First-principles data

[PBE+D3(BJ)] β-GaS in P63/mmc, sheet, 1 layer: computed lowest direct band-gap energy E_dir = 2.756 eV; vs expt.: bulk GaS (hexagonal, P63/mmc): smallest direct gap = 3.05 eV
[DFT-PBE] cubic zinc telluride: cell volume per atom = 29.3 Å³ per atom; vs expt.: volume = 28.22 Å³/atom (diffraction)
[PBE+D3(BJ)] bismuthinite (bismuth trisulfide) in Pnma, nanosheet, 1-layer: ionization energy = 5.88 eV
[rev-vdW-DF2] monoclinic Bi3 Sb1 Te6 in Cm: computed band gap Eg = 0.18 eV
[PET-MAD-S 1.6 (machine-learned potential)] monoclinic bismuth antimonide in P2/c, (001) slab, film thickness 6.4 Å: E_surf = 0.16 J/m2
[AM05] monoclinic Ga1 In3 Se2 Te2 in C2: cell volume per atom = 29.0 Å³ per atom
[DFT-PBE] CoP in Pnma, (100) surface, 10.0 Å film (remark: doubtful: it includes the strain energy of another functional's geometry): E_surf = 1.93 J/m2
[HSE06@PBE] monoclinic HfO2 in P21/c, (001) surface, 5.2 Å film: ionization energy = 8.38 eV
[PBE+D3(BJ)] wurtzite gallium monoarsenide in P6₃mc, (11-20) slab, film thickness 12.0 Å: electron affinity (EA) = 3.68 eV; vs expt.: GaAs (cubic, F-43m): electron affinity = 4.07 eV
[PBE+D3(BJ)] CdI2-type stannic selenide, Ge_{Sn}, substituted fraction x = 1/9: unit cell dimension a = 3.822 Å, cell parameter along the c axis = 5.983 Å, mean dopant-site bond length (CN = 6) = 2.617 Å, lattice volume change on a per-atom basis = -1.190 %
[DFT (r2SCAN)] Hf2Te3S3, neutral Te-on-S antisite (site 1 of 3) in a sheet, under +1% of biaxial strain in its plane, 32-atom cell (remark: doubtful): vacuum work function = 4.86 eV
[DFT-PBEsol] tetragonal Ba1 H6 Li2 Sr1 in P4/mmm: unit cell dimension a = 3.856 Å, cell parameter along the c axis = 7.731 Å